First-principles data

Crystal & Case & Functional & Lattice constant a [Å] & Lattice constant c [Å] & Density [g/cm³] & Mean distance to the nearest neighbour [Å] & Shortest distance from B to its first shell of neighbours [Å] & Longest distance from B to its first shell of neighbours [Å] & expt. \\
\hline
calcite-type VBO3 & (0001) plane strained biaxially by +0.5% & DFT-PBE & 4.661 & 14.59 & 3.983 & 1.520 & 1.389 & 1.389 & unstrained VBO3 (R-3c): a = 4.573, c = 14.32 Å (diffraction) \\